DFT results

At the r²SCAN level, Sr<sub>2</sub>Pt<sub>4</sub>In<sub>3</sub> in Cmce, #64 shows an enthalpy of formation of -0.81 eV per atom. At the r²SCAN level, MgCr<sub>2</sub>O<sub>4</sub> in Fd-3m, #227 shows an enthalpy of formation of -2.66 eV per atom. When MgCr2O4 (Fd-3m) is measured, the formation enthalpy is -1784 kJ/mol, or -2.641 eV/atom (298.15 K, assessed experimental thermochemistry). At the r2SCAN+rVV10 level, Hg4TeSe3 in Pmn21 shows an enthalpy of formation of -0.20 eV per atom. According to r²SCAN, CaCo<sub>2</sub>Si<sub>3</sub> in Cmcm, #63 has an enthalpy of formation of -0.51 eV per atom. According to r2SCAN+U, A-site-ordered perovskite SrCu<sub>3</sub>Sn<sub>4</sub>O<sub>12</sub> has an enthalpy of formation of -1.76 eV per atom. According to r2SCAN+U, BaMnP2O7 in P21/c has an enthalpy of formation of -2.80 eV per atom. At the optB86b-vdW level, TiTe<sub>5</sub> in Cmcm, #63 shows an enthalpy of formation of -0.35 eV per atom. At the r²SCAN level, La<sub>2</sub>InO in Cmcm, #63 shows an enthalpy of formation of -1.78 eV per atom. At the r²SCAN level, V<sub>5</sub>Ge<sub>3</sub>C in P6<sub>3</sub>/mcm, #193 shows an enthalpy of formation of -0.47 eV per atom. According to r²SCAN, LaMnFeGe<sub>2</sub> in I-4m2, #119 has an enthalpy of formation of -0.53 eV per atom. At the r2SCANh level, BaTe<sub>3</sub> in P-42<sub>1</sub>m, #113 shows an enthalpy of formation of -1.10 eV per atom. At the r²SCAN level, NaSr<sub>7</sub>Ru<sub>2</sub>O<sub>12</sub> in R32, #155 shows an enthalpy of formation of -2.50 eV per atom. At the r2SCANh level, Zn<sub>3</sub>Mo<sub>2</sub>O<sub>9</sub> in P2<sub>1</sub>/m, #11 shows an enthalpy of formation of -1.92 eV per atom. According to r²SCAN, Mn<sub>2</sub>SiB<sub>2</sub> in Cmmm, #65 has an enthalpy of formation of -0.30 eV per atom. At the GGA-PBEsol level, Y<sub>2</sub>BC<sub>2</sub> in I4/mmm, #139 shows an enthalpy of formation of -0.50 eV per atom. According to HSE, NdBiO3 in R3c has an enthalpy of formation of -2.25 eV per atom. At the r²SCAN level, Sc5P4Se in I4/m shows an enthalpy of formation of -1.78 eV per atom. At the r2SCAN+rVV10 level, Ba2La3NdCu2O10 in Amm2 shows an enthalpy of formation of -2.94 eV per atom. At the HSE level, Li8CeO6 in R-3 shows an enthalpy of formation of -2.19 eV per atom. According to r²SCAN, YPdAg2 in I4/mmm has an enthalpy of formation of -0.48 eV per atom. At the r²SCAN level, VIr<sub>5</sub> in P4/mmm, #123 shows an enthalpy of formation of -0.34 eV per atom. At the r²SCAN level, SrAg in Pnma shows an enthalpy of formation of -0.29 eV per atom. At the r²SCAN level, Mn<sub>2</sub>CuAl<sub>3</sub> in Cmmm, #65 (spin polarisation off) shows an enthalpy of formation of -0.06 eV per atom. According to r2SCAN+rVV10, ScInSn in Cmcm, #63 has an enthalpy of formation of -0.51 eV per atom.